DFT results

Task: estimate the DFT-PBEsol result for trigonal TaMoCN (space group P3m1, trigonal) (P3m1 site ordering, fraction of unlike pairs = 19%).
Answer: DOS near EF (about ±0.4 eV) 0.393 states/eV per atom and E − E(P3m1 order, 12% unlike pairs) 13.15 meV/atom

Q: What does SG4 give for W3Si2 (space group P4/mbm)?
A: The DOS near EF (about ±0.2 eV) is 0.560 states/eV per atom, the G_VRH is 89.92 GPa, the Young's modulus (Voigt–Reuss–Hill average) is 242.8 GPa, the C11 is 346.9 GPa, the C12 is 246.5 GPa and the C13 is 227.6 GPa.

Q: What does DFT-PBEsol give for Cu4TeSeS6 (space group P1) (remark: doubtful: it relaxed to a cell whose proportions differ from the given one's by over 8%)?
A: The conduction-band effective mass is 0.61 m_0.

Q: What does mBEEF give for ScHf2VC4 (space group P2/m) (-3% biaxial strain in the (010) plane)?
A: The DOS near EF (about ±0.2 eV) is 0.171 states/eV per atom.

Task: estimate the AM05 result for trigonal intermetallic V₄Mo₃Ru₂ (space group P3̄m1, trigonal) (at 8 GPa).
Answer: atomic volume 13 Å³ per atom

Q: What does DFT-PBEsol give for cubic intermetallic LiVPtCd (space group F4̄3m, cubic) (remark: doubtful: the gap is so narrow that the bands may be inverted)?
A: The harmonic mean of the directional hole effective masses is 0.218 m_0.

Q: What does PBEsol+DMFT give for monoclinic C₁₂H₂₀CoN₂O₁₂ (space group C2/m, monoclinic)?
A: The maximum long-time d-shell magnetic moment in the paramagnetic phase is 2.878 μ_B and the max. d-shell μ_inst is 2.898 μ_B.

Task: estimate the SevenNet-0 (machine-learned potential) result for tetragonal lanthanum zinc silicide (La₂ZnSi) (space group P4/mmm, tetragonal).
Answer: E_f -0.5 eV/atom

Task: estimate the r2SCAN+rVV10 result for rhombohedral S.
Answer: atomic volume 23 Å³ per atom
In the lab, S (R-3) shows a volume of 23.56 Å³/atom (183 K, diffraction).

Q: What does DFT-r2SCAN give for orthorhombic InGaPSb (space group P222₁, orthorhombic) (+2% isotropic strain within the (001) plane)?
A: The lattice constant a is 6.135 Å, the lattice parameter b is 6.157 Å, the unit-cell parameter c is 5.869 Å, the calculated density is 5.053 g/cm³, the mean nearest-neighbour distance is 2.546 Å and the shortest Sb–neighbor distance in the first coordination shell is 2.659 Å.

Q: What does HSE06+D3(BJ) give for triclinic C₄H₆Cl₁₀Si₄ (space group P1̄, triclinic) (at 2 GPa)?
A: The softest optical mode frequency at q = 0 (negative if unstable) is 55.99 cm-1.

Q: What does DFT-r2SCAN give for monoclinic Pb₃SnTeSSe₂ (space group C2/m, monoclinic)?
A: The atomic volume is 29 Å³ per atom.

Q: What does DFT-HSE06 give for kesterite Ag₂ZnSiS₄?
A: The calculated smallest valence-to-conduction band gap at the same k-point is 2.891 eV.
As measured, Ag2ZnSiS4 (monoclinic, Pc) has a band gap of 3.28 eV (direct).

Q: What does DFT-PBEsol give for trigonal Cd₆TeS₅ (space group P31m, trigonal)?
A: The bulk modulus is 57 GPa.

Q: What does TASK give for tetragonal intermetallic VRh (space group P4/mmm, tetragonal) (ε_[100] = +2%, uniaxial)?
A: The calculated band gap is 0.0 eV.

Task: estimate the rVV10 result for cubic CO₂ (space group Fm3̄m, cubic) (at 6 GPa).
Answer: atomic volume 8 Å³ per atom
Experiment gives CO2 (Pa-3) at ambient pressure a volume of 14.82 Å³/atom (150 K, diffraction).

Task: estimate the DFT-PBEsol result for monoclinic Zn₄SnTe₄Se (space group Cm, monoclinic).
Answer: calculated band gap 0.8 eV

Q: What does rVV10 give for R-Nb2O5 (space group C2/m) (remark: doubtful)?
A: The harmonic mean of the directional hole effective masses is 1.951 m_0.

Q: What does DFT-r2SCAN give for tetragonal titanium antimonide (Ti₇Sb) (space group I4/mmm, tetragonal)?
A: The atomic volume is 18 Å³ per atom.

Q: What does MS-B86bl give for Zr4SnC2Sb (space group P-6m2) (at 3 GPa)?
A: The atomic volume is 18 Å³ per atom.

Task: estimate the DFT-r2SCAN result for NpNi2Ge2 (space group P4/mmm) (+1.5% uniaxial strain along [001]).
Answer: magnetization M 0.1 μB per atom

Q: What does DFT-r2SCAN give for monoclinic intermetallic Ca₂Ir₂Al₇Cd (space group P2/m, monoclinic)?
A: The calculated density is 5.470 g/cm³, the mean nearest-neighbour distance is 2.605 Å, the lattice constant a is 7.056 Å, the lattice parameter b is 4.058 Å, the unit-cell parameter c is 8.134 Å and the conventional unit-cell parameter β is 93.33 degrees.

Q: What does r2SCAN+rVV10 give for tetragonal Ag₄SeF₂ (space group I4/mmm, tetragonal)?
A: The calculated band gap is 1.1 eV.

Q: What does DFT-r2SCAN give for La4Ge2SSe (space group Cmmm) (at 0.5 GPa)?
A: The lattice constant a is 8.676 Å, the lattice parameter b is 12.23 Å, the unit-cell parameter c is 4.335 Å, the calculated density is 5.864 g/cm³, the mean nearest-neighbour distance is 3.044 Å and the shortest La–neighbor distance in the first coordination shell is 3.029 Å.

Q: What does DFT-r2SCAN give for Sc2AuAl (space group P4/mmm) (on the lattice of Sc2AuIn)?
A: The mean nearest-neighbour distance is 2.989 Å and the Al-site bond length averaged over the 14 nearest neighbours is 3.235 Å.

Task: estimate the DFT-HSE06 result for tetragonal ordered MgS₀.₅Te₀.₅ (space group P4̄m2, tetragonal).
Answer: atomic volume 28 Å³ per atom

Task: estimate the DFT-PBEsol result for D022-MgAl₃ (space group I4/mmm, tetragonal).
Answer: atomic volume 17 Å³ per atom

Task: estimate the PBEsol+DMFT result for tetragonal intermetallic Mn₄Pt₄Ni (space group I4/mmm, tetragonal) (remark: not the ground state).
Answer: calculated band gap 0.0 eV

Task: estimate the N12 result for orthorhombic SiSe₂ (space group Ibam, orthorhombic) (ε_[100] = +1.5%, uniaxial).
Answer: harmonic mean of the directional hole effective masses 1.627 m_0

Task: estimate the DFT (LDA) result for Mn2B (space group I4/mcm).
Answer: DOS near EF (about ±0.2 eV) 0.820 states/eV per atom

Task: estimate the MACE-MPA-0 (machine-learned potential) result for monoclinic Ag₄Cd₂Sn₂SOTe₆ (space group Cm, monoclinic).
Answer: bulk modulus 36 GPa

Task: estimate the DFT-r2SCAN result for monoclinic lutetium aluminum niobium oxide (Lu₂AlNbO₇) (space group Cm, monoclinic).
Answer: shortest Al–neighbor distance in the first coordination shell 1.775 Å and longest Al bond length in the first coordination shell 1.807 Å